When ZrGeO<sub>4</sub> (zirconium orthogermanate) in P4/nbm, #125 is calculated with rigid-ion Morse (force field), the mean atomic volume is 10 Å³ per atom. When ZrGeO4 (I41/a) is measured, the volume is 10.41 Å³/atom (diffraction).